{"formula": "Ba2MoO5", "sg": "I4mm", "xc": "DFT-r2SCAN", "ordinary refractive index": 1.884, "index of refraction for c-polarized light": 1.787}
{"formula": "CsBiNb2O7", "sg": "Pmc2_1", "xc": "DFT-r2SCAN", "refractive index for light polarized along the a axis": 2.003, "refractive index for light polarized along the b axis": 2.189, "index of refraction for c-polarized light": 2.164}
{"formula": "CsDySiS4", "sg": "P2_12_12_1", "xc": "r²SCAN and r²SCAN+rVV10", "refractive index for light polarized along the a axis": 2.161, "refractive index for light polarized along the b axis": 2.120, "index of refraction for c-polarized light": 1.953}
{"formula": "Cu2GaAlSe4", "sg": "I-4", "xc": "DFT-r2SCAN", "ordinary refractive index": 2.848, "index of refraction for c-polarized light": 2.848}
{"formula": "strontium tetraborate (SrB4O7)", "sg": "Pmn2_1", "xc": "DFT-r2SCAN", "refractive index for light polarized along the a axis": 1.739, "refractive index for light polarized along the b axis": 1.741, "index of refraction for c-polarized light": 1.743, "experiment": "refractive index = 1.734 (at 589 nm, least principal value)"}
{"formula": "Na2PdS2", "sg": "Cmc2_1", "xc": "DFT-r2SCAN", "refractive index for light polarized along the a axis": 2.980, "refractive index for light polarized along the b axis": 2.070, "index of refraction for c-polarized light": 2.251}
{"formula": "LiScAs2O7", "sg": "C2", "xc": "DFT-r2SCAN", "refractive index for light polarized along the b axis": 1.782, "refractive index for light polarized at θ = 67° from z and φ = 0° from x": 1.791, "refractive index for light polarized at θ = 23° from z and φ = 180° from x": 1.802}
{"formula": "chalcopyrite zinc silicon nitride", "xc": "DFT-r2SCAN", "ordinary refractive index": 2.213, "index of refraction for c-polarized light": 2.182, "experiment": "ZnSiN2 (Pna21): refractive index = 2.179 (film, at 676.4 nm, in the basal plane, TE min guided mode, assumed to be n_x), refractive index = 2.205 (film, at 676.4 nm, along c, TE max guided mode, assumed to be n_z)"}
{"formula": "SrHgGeSe4", "sg": "Ama2", "xc": "r²SCAN and r²SCAN+rVV10", "refractive index for light polarized along the a axis": 2.382, "refractive index for light polarized along the b axis": 2.551, "index of refraction for c-polarized light": 2.851}
{"formula": "Ba3Tm4O9", "sg": "R32", "xc": "DFT-r2SCAN", "ordinary refractive index": 1.967, "index of refraction for c-polarized light": 2.002}
{"formula": "Ba2SrBi2", "sg": "Cmc2_1", "xc": "DFT-r2SCAN", "refractive index for light polarized along the a axis": 2.951, "refractive index for light polarized along the b axis": 2.921, "index of refraction for c-polarized light": 2.941}
{"formula": "Be2TeS", "sg": "I-42d", "xc": "DFT-r2SCAN", "ordinary refractive index": 2.482, "index of refraction for c-polarized light": 2.489}
{"formula": "gallium telluride (GaTe)", "sg": "R3m", "xc": "r²SCAN and r²SCAN+rVV10", "ordinary refractive index": 3.052, "index of refraction for c-polarized light": 2.653}
{"formula": "Mg2TeSe", "sg": "Cm", "xc": "r²SCAN and r²SCAN+rVV10", "refractive index for light polarized at θ = 36° from z and φ = 180° from x": 2.161, "refractive index for light polarized along the b axis": 2.162, "refractive index for light polarized at θ = 54° from z and φ = 0° from x": 2.163}
{"formula": "Sr5W3O14", "sg": "Cc", "xc": "DFT-r2SCAN", "index of refraction for c-polarized light": 2.014, "refractive index for light polarized along the a axis": 2.023, "refractive index for light polarized along the b axis": 2.037}
{"formula": "BaAu2GeSe2S2", "sg": "C2", "xc": "r²SCAN and r²SCAN+rVV10", "refractive index for light polarized at θ = 52° from z and φ = 0° from x": 2.467, "refractive index for light polarized along the b axis": 2.574, "index of refraction for c-polarized light": 2.779}
{"formula": "Se2S", "sg": "C2", "xc": "DFT-r2SCAN", "refractive index for light polarized along the b axis": 2.491, "refractive index for light polarized along the a axis": 2.681, "index of refraction for c-polarized light": 3.344}
{"formula": "MgCdTe2", "sg": "Pmn2_1", "xc": "DFT-r2SCAN", "refractive index for light polarized along the a axis": 2.449, "refractive index for light polarized along the b axis": 2.435, "index of refraction for c-polarized light": 2.458}
{"formula": "4H-silicon carbide", "xc": "DFT-r2SCAN", "ordinary refractive index": 2.556, "index of refraction for c-polarized light": 2.606, "experiment": "refractive index = 2.6335 (4-layer polytype, at 691 nm, in the basal plane, 300 K, Shaffer's dispersion data), refractive index = 2.712 (4H, along c)"}
{"formula": "MgZnTe2", "sg": "Pmn2_1", "xc": "DFT-r2SCAN", "refractive index for light polarized along the a axis": 2.495, "refractive index for light polarized along the b axis": 2.466, "index of refraction for c-polarized light": 2.516}
{"formula": "InNb3(PO4)6", "sg": "R3", "xc": "DFT-r2SCAN", "ordinary refractive index": 1.815, "index of refraction for c-polarized light": 1.782}
{"formula": "ZnS", "sg": "P3m1", "xc": "DFT-r2SCAN", "ordinary refractive index": 2.326, "index of refraction for c-polarized light": 2.332, "experiment": "ZnS (P63mc): refractive index = 2.368 (single crystal, at 589 nm, in the basal plane, 298 K, uniaxial crystal); ZnS (wurtzite, P63mc): refractive index = 2.378 (at 589.3 nm, along c, 293 K)"}
{"formula": "La4Bi2O9", "sg": "P1", "xc": "DFT-r2SCAN", "refractive index for light polarized at θ = 37° from z and φ = 159° from x": 1.960, "refractive index for light polarized at θ = 57° from z and φ = −51° from x": 2.019, "refractive index for light polarized at θ = 75° from z and φ = 48° from x": 2.077}
{"formula": "ditellurium pentoxide (Te2O5)", "sg": "P2_1", "xc": "DFT-r2SCAN", "refractive index for light polarized at θ = 56° from z and φ = 0° from x": 1.920, "refractive index for light polarized along the b axis": 2.075, "refractive index for light polarized at θ = 34° from z and φ = 180° from x": 2.198}